Simulation summary

Experiment gives BaAlBO3F2 (P-62c) a = 4.888, c = 9.403 Å (single crystal, 296 K, single-crystal X-ray diffraction). Within r2SCAN, BaAlBO3F2 [P-62c] is found to have a cell parameter a of 4.888 Å, a c-axis length of 9.345 Å, a volumetric mass density of 4.484 g/cm^3, a mean nearest-neighbour distance of 1.729 Å, a shortest O–neighbor distance in the first coordination shell of 1.374 Å and a maximum first-shell bond length around oxygen of 1.374 Å.

orthorhombic Li$_{3}$AgAuBr$_{5}$ [Imm2, orthorhombic] was studied in vdW-DF2, where its orientationally averaged effective hole mass (harmonic average) equals 1.473 m_e.

Within HSE06@PBE, rhombohedral LuAl$_{3}$O$_{6}$ [R3, rhombohedral] is found to have a theoretical direct gap E$_{g}$,dir of 6.739 eV.

LiTaF3 [P63/mmc] (-0.8% uniaxial strain along [1-100]) was studied in PBEsol, where its cell parameter a equals 5.448 Å, its c-axis length equals 6.604 Å, its volumetric mass density equals 4.756 g/cm^3, its mean nearest-neighbour distance equals 1.874 Å, its shortest Li–neighbor distance in the first coordination shell equals 1.809 Å and its maximum first-shell bond length around lithium equals 1.811 Å.